| crystal | symmetry | system | functional | remark | result | experimental value |
|---|---|---|---|---|---|---|
| HfTa2W4N7 | C2/m | - | PBE | - | density of states within about 0.4 eV of the Fermi level 0.289 states/eV per atom | - |
| NiMn | No. 123 | - | PBEsol | doubtful: the run may have ended in a false, metastable or unconverged electronic or spin state | density of states within about 0.4 eV of the Fermi level 0.963 states/eV per atom; largest spin moment on one atom 2.629 μB | - |
| HfW$_2$TiO$_8$ | No. 47 | -0.8% (010) biaxial strain | LAK | - | density of states within about 0.4 eV of the Fermi level 0.558 states/eV per atom | - |
| As2AlB3N6 | P3m1 | - | LDA | - | density of states within about 0.4 eV of the Fermi level 0.189 states/eV per atom | - |
| W$_2$CoPtP$_2$ | No. 31 | -1% (001) biaxial strain | revPBE | - | density of states within about 0.4 eV of the Fermi level 0.618 states/eV per atom | - |
| HfNbTi$_2$O$_8$ | No. 35 | at 5 GPa | r²SCAN | doubtful | density of states within about 0.4 eV of the Fermi level 0.290 states/eV per atom; spin polarisation near the Fermi level 69.79 % | - |
| HfZr$_2$TiSi$_4$ | No. 6 | -3% (001) biaxial strain | r²SCAN | doubtful: the average over energy may be far from the value at the Fermi level itself, and can even change the other way | density of states within about 0.4 eV of the Fermi level 0.295 states/eV per atom | - |
| trigonal SSeTe₂Ti₂ | P3m1 | keeping the Hf₂SSeTe₂ lattice | PBE+D3(BJ) | doubtful | density of states within about 0.4 eV of the Fermi level 0.441 states/eV per atom | - |
| LiPdGa$_2$ | No. 123 | 67% unlike-species pairs, P4/mmm ordering | r²SCAN | - | density of states within about 0.4 eV of the Fermi level 0.317 states/eV per atom; energy relative to the Fm-3m order 83.20 meV/atom | - |
| In2GaTe2S2 | Pm | +3% uniaxial strain along [100], other dimensions held | PBE+D3(BJ) | - | density of states within about 0.4 eV of the Fermi level 0.260 states/eV per atom; energy relative to the unstrained cell 3.633 meV/atom; uniaxial stress, positive in tension 1.405 GPa | - |
| Cu | - | - | LDA | - | density of states within about 0.4 eV of the Fermi level 0.292 states/eV per atom; shear modulus (Hill average) 61.84 GPa; Young's modulus (Hill average) 168.1 GPa; highest zone-centre vibration of the computed cell 294.6 cm⁻¹; Poisson's ratio (Hill average) 0.359; longitudinal speed of sound in a polycrystal 5.365 km/s | shear modulus = 45.5 GPa (polycrystal, 293 K), Young's modulus = 120 GPa (fcc), Poisson's ratio = 0.363 (four-point resistance during three-point bending), longitudinal speed of sound = 4560 m/s |
| WNb2ReS8 | Pmm2 | -3% biaxial strain in the (001) plane | rev-vdW-DF2 | - | density of states within about 0.4 eV of the Fermi level 0.281 states/eV per atom; energy relative to the unstrained cell 16.66 meV/atom; mean in-plane stress, positive in tension -4.992 GPa | - |
| TaVN$_2$ | No. 174 | [1$\bar{1}$00] axis strained uniaxially by -0.75% | LAK | doubtful | density of states within about 0.4 eV of the Fermi level 0.242 states/eV per atom | - |
| HfMoO$_4$ | No. 4 | - | PBE | - | density of states within about 0.4 eV of the Fermi level 0.418 states/eV per atom | - |
| HfGe2NbO8 | C222 | +2.4% uniaxial strain along [010], other dimensions held | PBE | - | density of states within about 0.4 eV of the Fermi level 0.220 states/eV per atom; energy relative to the unstrained cell 3.127 meV/atom; uniaxial stress, positive in tension 3.699 GPa | - |
| HfZrMo$_4$N$_6$ | No. 156 | +1.6% (0001) biaxial strain | PBEsol | - | density of states within about 0.4 eV of the Fermi level 0.411 states/eV per atom | - |
| ReCrO$_4$ | No. 71 | [001] axis strained uniaxially by +1.5% | PBE | - | density of states within about 0.4 eV of the Fermi level 0.348 states/eV per atom; largest spin moment on one atom 2.472 μB; energy relative to the unstrained cell 2.306 meV/atom; uniaxial stress, positive in tension 5.176 GPa | unstrained ReCrO4 (C2/m): ordered moment = 1.91 μB (for Cr, 2 K, neutron powder diffraction) |
| Ti8CN3 | C222 | +1.2% biaxial strain in the (001) plane | MS2 | - | density of states within about 0.4 eV of the Fermi level 0.495 states/eV per atom | - |
| Bi-I | - | - | r²SCAN | - | density of states within about 0.4 eV of the Fermi level 0.140 states/eV per atom | - |
| Ta$_3$CN$_2$ | No. 164 | - | PBEsol | - | density of states within about 0.4 eV of the Fermi level 0.375 states/eV per atom | - |
| Ge$_{11}$C | No. 156 | (0001)-plane biaxial strain: +1.6%, cell clamped out of plane | PBEsol | - | density of states within about 0.4 eV of the Fermi level 0.100 states/eV per atom; energy relative to the unstrained cell 5.808 meV/atom; mean in-plane stress, positive in tension 2.748 GPa | - |
| TiCo$_6$Ge$_3$Si$_3$ | No. 156 | (0001)-plane biaxial strain: -3%, cell clamped out of plane | PBE | - | density of states within about 0.4 eV of the Fermi level 0.701 states/eV per atom; spin polarisation near the Fermi level -1.14 %; largest spin moment on one atom 0.317 μB; energy relative to the unstrained cell 30.94 meV/atom; mean in-plane stress, positive in tension -14.52 GPa | - |
| InAl$_5$N$_3$P$_3$ | No. 156 | - | rSCAN | - | density of states within about 0.4 eV of the Fermi level 0.057 states/eV per atom | - |
| Sc$_4$Ir$_7$Co | No. 12 | - | r²SCAN | - | density of states within about 0.4 eV of the Fermi level 0.771 states/eV per atom | - |